Computed values

Formula	Symmetry	System	Method	Remark	Result	observed
demicheleite-(I) (bismuth sulfide iodide)	-	-	PBEsol+D3	-	volume 28.3 Å³ per atom	volume 29.62 Å³/atom (diffraction)
GeSi5N8	Pm, monoclinic	ε = +3% along [010], all other strain components zero	GFN1-xTB (tight binding)	-	energy relative to the unstrained cell 11.11 meV/atom; uniaxial stress, positive in tension 10.04 GPa	-
Co12Zr2As7	P-6, hexagonal	-	DFT-PBE	-	volume 13.1 Å³ per atom	-
TiSnPb2O6	P4mm, tetragonal	-	SevenNet-l3i5 (machine-learned potential)	doubtful: the cell is unstable against strain in DFT	bulk modulus 98 GPa	-